Computed values

[r²SCAN] HfTi2MoN2 in C2 (remark: doubtful: the cell and its end members may not have kept one structure): excess enthalpy over a mechanical mixture of Imm2 Ti₃MoN₂ and Imm2 Hf₃MoN₂ = 0.433 meV/atom
[revTPSS] Nb₂O₅ (niobium oxide) in P2₁/m, two-dimensional (2D) nanosheet, number of layers: 2: IP = 9.2 eV; vs measured: Nb2O5 (phase not stated): ionisation energy = 7.79 eV
[PBE+D3] ordered AlP₀.₂₅As₀.₂₅Sb₀.₅ in R3m, neutral V_Al center (next to 1 As and 3 Sb), pure-element reservoirs, 32-atom supercell (remark: doubtful: it includes the strain energy of another functional's geometry): formation energy E_f = 2.2 eV
[PBE+D3(BJ)] TaW₂MoS₈ (tantalum tungsten molybdenum sulfide) in Pmm2, Sb_W center (site 1 of 2), 1-in-4 replacement: a-axis lattice constant = 3.265 Å, unit cell dimension b = 12.04 Å, c-axis lattice parameter = 5.619 Å, average distance from the impurity site to the 6 nearest atoms = 2.577 Å, atomic volume change ΔΩ/Ω0 = 4.270 %
[PBE] Al₆C₃N₂ in R3̄m, neutral V_C center (4-fold site), 33-atom supercell (remark: doubtful): net μ_spin per cell = 0.367 μ_B, highest spin magnetic moment among all atomic sites = 0.034 μ_B
[r²SCAN] ordered MgFeClI₂.₅Br₀.₅, two-dimensional (2D) nanosheet: ΔHf = -1.1 eV atom⁻¹
[PBE+D3] ordered Ga₀.₂Al₀.₈As in I4̄, (1 0 0) surface plane, 13.5 Å thick film: calculated lowest direct bandgap = 0.625 eV
[PBE] WMoSi4 in Cmme, (110) surface, 3.9 Å film: average nearest-neighbor distance = 2.406 Å, film thickness (nucleus to nucleus) = 3.848 Å, shortest interatomic distance = 2.347 Å
[r²SCAN] Zr₃C₂N in P3̄1m: density of states within about 0.4 eV of the Fermi energy = 0.309 states/eV per atom
[MACE-MPA-0 (machine-learned potential)] ordered Ge₀.₅SiSn₀.₅C in P3m1, neutral V_Ge center, pure-element reservoirs, 24-atom supercell: formation energy E_f = 0.0 eV
[PBEsol] Y₂HfGeO₇ in Cm, (0 1 0) surface plane, 4.6 Å thick film: CBM depth below vacuum = 1.7 eV
[SevenNet-l3i5 (machine-learned potential)] ordered Na₀.₅Li₀.₅Ta₀.₅Nb₀.₅O₃ in R3: mean atomic volume = 12 Å³ per atom
[LDA] CsAlO₂ (cesium aluminum oxide) in Fd3̄m: a-axis lattice constant = 8.046 Å; vs measured: a = 8.098 Å (diffraction)
[r2SCAN+D3(BJ)] BiSbSeTe2 in R3m (remark: doubtful: it includes the strain energy of another functional's geometry): ΔHf = -0.3 eV atom⁻¹
[PBE] Ni3Sn4 in C2/m, (001) surface, 10.2 Å film: surface energy γ = 0.9 J/m²
[PBE+D3(BJ)] VS₂ (vanadium sulfide) in R3̄m, two-dimensional (2D) nanosheet, thickness 1 layer: cleavage energy = 0.6 J/m²